Computed values

r2SCAN+rVV10 run on beta-SnS finished: maximum eigenvalue of the hole effective-mass tensor = 0.63 m₀, separation ΔE between the top valence band and the next lower band at the hole band edge = 1.76 eV, minimum energy separation to the next conduction band for states near the CBM = 2.73 eV, minimum VB1–VB2 splitting over states near the VBM = 1.37 eV, average in-plane hole effective mass = 0.09 m₀; vs lab value: SnS (orthorhombic, Pnma): hole mass = 0.95 m_e (density-of-states)
hybrid DFT (HSE06) run on orthorhombic Cu2SrGeSe4 [Ama2] finished: calculated energy band gap = 1.19 eV
r2SCAN+rVV10 run on tetragonal CsBr2F [P4/nmm] finished: formation energy from the elements = -1.51 eV atom⁻¹
a calculation of effective masses (r2SCAN on HSE06+D3's structure, without spin-orbit coupling) run on orthorhombic GaSeCl [Pnnm] finished: mean hole effective mass mh* = 2.07 m₀, electron effective mass for density of states calculations = 0.34 m₀, m*e along the lightest axis = 0.20 m₀, largest principal value of the conduction-band effective mass tensor = 0.55 m₀, vertical energy gap from the conduction band edge to the next band up = 0.57 eV, m*_DOS,h = 3.79 m₀
HSE06 with spin-orbit coupling run on orthorhombic barium strontium neptunium nitride BaSrNp2N6 [I222] finished: calculated energy band gap = 1.09 eV
r2SCAN+U run on trigonal lithium cobalt oxide LiCoO2 [P-3m1] finished: formation energy from the elements = -1.65 eV atom⁻¹; vs lab value: LiCoO2 (R-3m): formation enthalpy = -679.6 kJ/mol, or -1.761 eV/atom (powder, 300 K)
DFT (r2SCAN) run on cubic intermetallic SrPb [Pm-3m], wavelength: 633, thickness: 10 finished: C* value in CIELAB colour space = 28, fraction of incident solar radiation absorbed by a flat surface = 27 %, T_vis (10 nm film) = 57 %, hyperbolic window width ΔE = 0.00 eV
r2SCAN+rVV10 run on monoclinic sodium copper gold antimonide Na4CuAuSb2 [C2/m] finished: maximum eigenvalue of the hole effective-mass tensor = 1.15 m₀, separation ΔE between the top valence band and the next lower band at the hole band edge = 0.41 eV, minimum energy separation to the next conduction band for states near the CBM = 0.02 eV, minimum VB1–VB2 splitting over states near the VBM = 0.18 eV, average effective mass of the heavier carrier = 0.42 m₀, electron–hole directional contrast = 9.8
r2SCAN+rVV10 run on trigonal barium magnesium phosphide BaMg2P2 [P-3m1] (remark: without LO-TO splitting) finished: highest phonon wavenumber at q = 0 (without LO–TO splitting) = 313 cm^-1
DFT (r2SCAN) run on monoclinic La2O8I2 [Pc] finished: high-frequency dielectric constant ε∞ = 4.64
r2SCAN+rVV10 run on tetragonal GaLiSiTe4 [I-4] finished: volume per atom = 30.4 A^3/atom
DFT-PBEsol run on hexagonal calcium iridium boride CaIr3B4 [P63/m] finished: calculated energy band gap = 0.00 eV
r2SCAN with independent particles and HSE06's gap run on triclinic barium phosphide BaP8 [P-1], gap: HSE06, wavelength: 589, thickness: 500 finished: electronic contribution to the relative permittivity at the independent-particle level = 11.49
DFT-PBEsol run on orthorhombic PdSiSe [Pca21] finished: calculated energy band gap = 0.13 eV
hybrid DFT (HSE06) run on monoclinic magnesium chromium molybdenum oxide MgCrMoO4 [C2] finished: calculated energy band gap = 2.65 eV
DFT-PBE run on orthorhombic intermetallic Ca2Pd2Cd [Immm] finished: calculated energy band gap = 0.00 eV
DFT (r2SCAN) run on åkermanite-type FeSr2Si2O7 finished: mass per unit volume = 3.92 g/cc, ΔE vs. competing phases = 29 meV atom⁻¹, cohesive energy = 6.06 eV atom⁻¹
hybrid DFT (HSE06) run on triclinic potassium niobium chloride KNb2Cl11 [P-1] finished: calculated minimum direct energy gap = 3.18 eV
DFT (r2SCAN) run on monoclinic rhodium sulfide Rh3S4 [C2/m] finished: volume per atom = 16.3 A^3/atom
DFT-PBEsol run on YZn4Al4P8 [P3m1] finished: proportion of the expansion from γ > 0 modes offset by γ < 0 modes at 300 K in PBEsol = 17 %
optB86b-vdW run on tetragonal yttrium thorium selenide YThSe4 [P4mm] finished: formation energy from the elements = -1.65 eV atom⁻¹
DFT (r2SCAN) run on KLuMo2O8 [P-3m1] finished: magnetic moment per atom = 0.00 Bohr magnetons per atom
r2SCAN+rVV10 run on perovskite CaRbH3 finished: magnetic moment per atom = 0.00 Bohr magnetons per atom
DFT (r2SCAN) run on Tl7PtSe8 [Fm-3m] finished: volume per atom = 26.5 A^3/atom